At the r²SCAN level, AlBNP (P3m1) shows a cell volume per atom of 11 A^3/atom. At the GGA-PBEsol level, D022 Ni<sub>3</sub>V shows a cell volume per atom of 11 A^3/atom. Experiment gives Ni3V (I4/mmm) a volume of 11.31 Å³/atom (diffraction). At the GGA-PBE level, CoZn (P-6m2) (+2.25% biaxial strain in the (0001) plane) shows a cell volume per atom of 13 A^3/atom. At the PW91 level, SrTl (Pm-3m) shows a cell volume per atom of 35 A^3/atom. Measurements on SrTl (Pm-3m) find a volume of 32.92 Å³/atom (diffraction). According to PW91, Ba<sub>2</sub>O<sub>9</sub>SrTi<sub>3</sub> (P4mm) has a cell volume per atom of 13 A^3/atom. According to r²SCAN, GeBiSbTe₄ (I4̄m2) (at a pressure of 0.5 GPa) has a cell volume per atom of 32 A^3/atom. According to r2SCAN+rVV10, 2H-WSe2 (P63/mmc) has a cell volume per atom of 21 A^3/atom. Experiment gives it a volume of 20.15 Å³/atom (diffraction). According to MACE-MPA-0 (machine-learned potential), AlGa<sub>2</sub>N<sub>3</sub> (P3m1) (P3m1 order with 33% unlike pairs) has a cell volume per atom of 11 A^3/atom. According to GGA-PBE, CO<sub>2</sub> (Fd-3m) has a cell volume per atom of 11 A^3/atom. Experiment gives CO2 (Pa-3) a volume of 14.82 Å³/atom (150 K, diffraction). According to GFN1-xTB (tight binding), AlAs<sub>4</sub>Ga<sub>4</sub>P (R3m) has a cell volume per atom of 23 A^3/atom. At the GGA-PBEsol level, Ag<sub>3</sub>Ni<sub>3</sub>Sn<sub>2</sub> (R3m) shows a cell volume per atom of 15 A^3/atom. At the DFT-LDA level, GeSi<sub>5</sub> (P3m1) shows a cell volume per atom of 20 A^3/atom. At the DFT-LDA level, IKPTi (R3m) shows a cell volume per atom of 25 A^3/atom. According to GGA-PBE, LuO<sub>8</sub>ScTa<sub>2</sub> (I-4) has a cell volume per atom of 12 A^3/atom. At the r²SCAN level, Ag<sub>2</sub>Al<sub>3</sub> (P-3m1) (-4.5% uniaxial strain along [0001]) shows a cell volume per atom of 17 A^3/atom. At the SevenNet-0 (machine-learned potential) level, Ag<sub>3</sub>Li<sub>3</sub>Sn<sub>2</sub> (Pmm2) (-4.5% biaxial strain in the (001) plane) shows a cell volume per atom of 18 A^3/atom.